Simulation summary

## Zr2MoN3 in P-3m1, trigonal
PET-MAD-S 1.6 (machine-learned potential) results
second-order elastic constant C44: 164.0 GPa
isotropic Poisson ratio (VRH): 0.336
longitudinal sound speed in the polycrystalline material: 6.754 km/s
shear sound speed (polycrystalline): 3.357 km/s
Debye temperature (elastic): 497.5 K

## Ag2In2IClBr2 in P4mm
DFT (PBEsol) results
second-order elastic constant C44: -1.14 GPa

## MgHgO2 in P3m1
MACE-MPA-0 (machine-learned potential) results
second-order elastic constant C44: 9.69 GPa
isotropic Poisson ratio (VRH): 0.392
longitudinal sound speed in the polycrystalline material: 3.943 km/s
shear sound speed (polycrystalline): 1.665 km/s
Debye temperature (elastic): 227.0 K

## palladium (Pd) in Fm-3m, cubic
TPSS results
second-order elastic constant C44: 78.22 GPa
isotropic Poisson ratio (VRH): 0.378
longitudinal sound speed in the polycrystalline material: 4.690 km/s
shear sound speed (polycrystalline): 2.078 km/s
Debye temperature (elastic): 283.9 K
expt.: C44 = 71.37 GPa (single crystal, 293 K, ultrasonic), Poisson's ratio = 0.39 (polycrystal, 295 K), longitudinal speed of sound = 4540 m/s, or 4.54 km/s (fcc, 293 K), transverse speed of sound = 1900 m/s (fcc), Debye temperature = 273 K (bulk value)